Calculated properties

| Crystal | Symmetry | Case | Theory | Remark | Result | experiment |
|---|---|---|---|---|---|---|
| HfTiCN | P4mm | B_C (site 1 of 3), 1 in 12 | r2SCAN | - | cell parameter a 3.147 Å; lattice constant c 13.42 Å; average nearest-neighbor distance at the 6-coordinate dopant site 2.229 Å; volume change per atom 0.429 % | - |
| KHClI | Pm | - | HSE06 | - | cell parameter a 4.931 Å; lattice constant b 4.696 Å; lattice constant c 6.875 Å | - |
| MoCu2Se4 | P-42m | - | r2SCAN+rVV10 | - | cell parameter a 5.507 Å; lattice constant c 5.482 Å; ρ 5.384 g/cm³; mean nearest-neighbour (NN) spacing 2.375 Å; mean bond length at the Mo site for 4-fold coordination 2.363 Å | - |
| K2NiF4-type dicalcium silicate | I4/mmm | - | HSE06 | - | cell parameter a 3.569 Å; lattice constant c 11.65 Å; ρ 3.854 g/cm³; mean nearest-neighbour (NN) spacing 1.943 Å; mean bond length at the Si site for 6-fold coordination 1.791 Å | a = 3.564, c = 11.66 Å (K2NiF4 type, synthesized at 22-26 GPa, powder X-ray diffraction); Ca2SiO4 (β, P21/c): density 3.27 g/cm³ (298 K) |
| stannite InMn2CuSe4 | - | - | r2SCAN | - | cell parameter a 5.815 Å; lattice constant c 11.68 Å | a = 5.811, c = 11.574 Å (powder X-ray diffraction) |
| SnAlBaH | P3m1 | - | r2SCAN | - | cell parameter a 4.598 Å; lattice constant c 5.364 Å | - |
| Hg3MgSe2Te2 | Cmm2 | - | r2SCAN | - | cell parameter a 8.964 Å; lattice constant b 8.979 Å; lattice constant c 6.307 Å | - |
| Al2Co3Fe | P4/mmm | - | PBEsol | - | cell parameter a 2.824 Å; lattice constant c 8.446 Å | - |
| Zn2Cu2Mg3P4 | P-3m1 | Au_Zn, 1 in 8 | r2SCAN | - | cell parameter a 3.908 Å; lattice constant c 13.53 Å; average nearest-neighbor distance at the 7-coordinate dopant site 2.617 Å; volume change per atom -0.050 % | - |
| TlSr | - | (110)-oriented slab, about 8 Å thick | PBEsol | - | cell parameter a 4.021 Å; lattice constant b 5.687 Å; mean nearest-neighbour (NN) spacing 3.459 Å; distance between the outermost atomic planes 5.719 Å | - |
| SnZrSe4 | - | Sc_Zr in a sheet, 1 in 4 | r2SCAN | - | cell parameter a 6.597 Å; lattice constant b 7.659 Å; distance between the outermost atomic planes 3.227 Å; average nearest-neighbor distance at the 6-coordinate dopant site 2.722 Å; ΔA_atom/A_atom -1.262 % | - |
| Cu2Sb2S5 | - | Cd_Sb in a sheet, 1 in 8 | r2SCAN | doubtful: the cells may differ in a second way, such as a distortion that only some of them made, so their differences needn't come from the stated change | cell parameter a 3.739 Å; lattice constant b 6.269 Å; distance between the outermost atomic planes 6.061 Å; ΔA_atom/A_atom -0.040 % | - |
| ZrHf2Al4C6 | R3m | B_C (site 2 of 6), 1 in 24 | r2SCAN | - | cell parameter a 3.325 Å; lattice constant c 49.27 Å; average nearest-neighbor distance at the 5-coordinate dopant site 2.088 Å; volume change per atom 0.849 % | - |
| Pd2PtMg3 | P4/mmm | - | r2SCAN | - | cell parameter a 3.018 Å; lattice constant c 10.26 Å; ρ 8.543 g/cm³; mean nearest-neighbour (NN) spacing 2.729 Å; minimum interatomic distance 2.729 Å | - |
| Bi2Mn2Ra | I4/mmm | - | PBEsol | - | cell parameter a 4.434 Å; lattice constant c 14.45 Å | - |
| Sn2Ge2S3Se5 | - | Al substituting for Ge (next to 2 S and 4 Se) in a sheet, 1 in 4 | r2SCAN | - | cell parameter a 6.368 Å; lattice constant b 7.220 Å; distance between the outermost atomic planes 3.139 Å; average nearest-neighbor distance at the 6-coordinate dopant site 2.546 Å; ΔA_atom/A_atom -1.010 % | - |